{"compound": "NiAs-type MgSe", "space_group": "P63/mmc", "measured": "MgSe (zinc blende, F-43m): band gap = 4.05 eV (300 K)", "method": "HSE12", "calculated E_gap [eV]": 3.66}
{"compound": "In4 S2 Se1 Te3", "space_group": "P1, triclinic", "system": "+2% biaxial strain in the (010) plane", "method": "GLLB-SC", "calculated E_gap [eV]": 2.05}
{"compound": "Ba1 Cu2 Hf1 S4", "space_group": "I222, orthorhombic", "system": "on the lattice of BaCu2HfSe4", "method": "DD-r²SCANH", "calculated E_gap [eV]": 3.12}
{"compound": "In1 N3 Sc2", "space_group": "P-3m1, trigonal", "system": "-2.4% biaxial strain in the (0001) plane", "method": "PBE0", "calculated E_gap [eV]": 2.63}
{"compound": "ordered In₀.₂Al₀.₈N", "space_group": "Imm2, orthorhombic", "measured": "In0.2Al0.8N (alloy, P63mc): band gap = 4.24 eV (film, along c, 300 K, spectroscopic ellipsometry)", "method": "PBEsol0", "calculated E_gap [eV]": 4.10}
{"compound": "Au1 Zn1 Zr1", "space_group": "Amm2, orthorhombic", "method": "HISS", "calculated E_gap [eV]": 0.00}
{"compound": "Cs1 K1 O1", "space_group": "P4/nmm, tetragonal", "method": "TASK", "calculated E_gap [eV]": 3.58}
{"compound": "Ba2Rh2Zn", "space_group": "R-3m", "system": "-1.6% biaxial strain in the (0001) plane", "method": "PBEsol+DMFT", "calculated E_gap [eV]": 0.00}
{"compound": "Nb1 Ru3 Si2", "space_group": "P4/mmm, tetragonal", "method": "DFT-HSE06", "calculated E_gap [eV]": 0.00}
{"compound": "Ba1 Si3 Zn4", "space_group": "P4/mmm, tetragonal", "method": "optB88-vdW", "calculated E_gap [eV]": 0.00}
{"compound": "Al1 Ga1 In2 O6", "space_group": "P-6m2, hexagonal", "system": "+2.4% biaxial strain in the (0001) plane", "method": "mTASK", "calculated E_gap [eV]": 3.36}
{"compound": "Hf2 In1 Mo1", "space_group": "P4/mmm, tetragonal", "system": "at 2 GPa", "method": "DFT-PBEsol", "calculated E_gap [eV]": 0.00}